Computed values

optB88-vdW predicts that sulvanite-type copper niobium selenide has a formation energy per atom of -0.5 eV per atom.
optB88-vdW predicts that Fe2Ge3 (P-4c2) has a formation energy per atom of -0.1 eV per atom.
vdW-DF3-opt2 gives LiSrAl3N4 (P-1) a V/N of 12 Å3/atom.
r²SCAN+rVV10 predicts that Cr2AlC MAX phase (P63/mmc) (remark: in its own antiferromagnetic order) has a magnetic moment per atom of 0.0 Bohr magnetons per atom.
BEEF-vdW gives xenotime terbium phosphate a V/N of 12 Å3/atom. In experiments on TbPO4 (I41/amd), the volume is 12.13 Å³/atom (diffraction).
rev-vdW-DF2 predicts that alpha-TiPd has an a-axis lattice constant of 4.561 Å, a lattice parameter b of 2.776 Å and a cell parameter along the c axis of 4.865 Å. Experimentally, TiPd (Pmma) has a = 4.56 Å (powder, X-ray diffraction, on the paper's own axes).
DFT (r2SCAN) gives cubic MnV2O4 (Fd-3m) a c66 of 66.8 GPa.
r²SCAN+D4 gives sulvanite Cu3VS4 (P-43m) (remark: the highest polar mode's) a TO phonon frequency at Γ of 452 cm-1.
DFT (PBE) predicts that vacancy-ordered layered perovskite cesium bismuth bromide has a formation energy per atom of -1.3 eV per atom.
BLYP predicts that tetragonal Hf3Ge2 (P4/mbm) has a formation energy per atom of -0.5 eV per atom.
vdW-DF-cx gives monoclinic NiWO4 (nickel tungstate) (P2/c) a formation energy per atom of -1.8 eV per atom. As measured, it has a formation enthalpy of -270.9 kcal/mol (298 K).
r²SCAN+D4 gives rhombohedral GdFe3(BO3)4 (gadolinium iron borate) (R32) a calculated smallest direct band-gap energy Eg,dir of 1.96 eV.
DFT (PBEsol) predicts that pyrochlore neodymium zirconate has a longitudinal elastic wave velocity of 6.79 km s⁻¹, a speed of sound (shear) of 3.78 km s⁻¹ and a Debye temp. of 523 K. Experimentally, it has a Debye temperature of 514 K (pyrochlore, powder, calorimetric, heat capacity).
DFT (r2SCAN) predicts that tetragonal lanthanum dicarbide (I4/mmm) has an a-axis lattice constant of 3.952 Å and a cell parameter along the c axis of 6.575 Å. In the lab, it shows a = 3.934, c = 6.572 Å (diffraction).
PBE0 gives hexagonal In2BP3O12 (P6_3/m) a formation energy per atom of -2.2 eV per atom.
HSEsol predicts that B2 MgAg (Pm-3m) has an a-axis lattice constant of 3.292 Å. In experiments on it, a = 3.31 Å (CsCl type, 298 K).
DFT (PBE) gives orthorhombic thulium orthoferrite (remark: 4f levels left out) a calculated electronic band gap of 0.6 eV.
r²SCAN+D4 gives tetragonal ordered In0.5Al0.5P (I-42d) a formation energy per atom of -0.6 eV per atom.
rVV10 predicts that monoclinic KOH (potassium hydroxide) (P2_1/c) has a V/N of 14 Å3/atom. Experimentally, it has a volume of 14.04 Å³/atom (diffraction).
LAK predicts that α-lithium oxide has an a-axis lattice constant of 4.597 Å. In the lab, it shows a = 4.63 Å (cF12).
AFQMC, under hydrostatic pressure gives CaGeO3 perovskite (Pnma) (on the r2SCAN structure) (remark: in a supercell of 20 atoms, carried to the infinite crystal by the RPA) a bulk elastic modulus of 207 GPa. Experimentally, it has a bulk modulus of 194 GPa (orthorhombic perovskite, single crystal, high-pressure single-crystal X-ray diffraction).
rVV10 gives face-centered cubic aluminum an a-axis lattice constant of 4.031 Å. Measurements on it find a = 4.05 Å.
DFT (r2SCAN) gives cubic indium oxide a bulk elastic modulus of 169 GPa. Experiment gives it a bulk modulus of 184 GPa (powder, synchrotron XRD in diamond anvil cell at room temperature).
AM05 predicts that cubic lead fluoride has a TO phonon frequency at Γ of 96.7 cm-1. Measurements on PbF2 (Fm-3m) find a zone-centre TO phonon of 102 cm⁻¹ (fluorite, infrared-active F1u mode).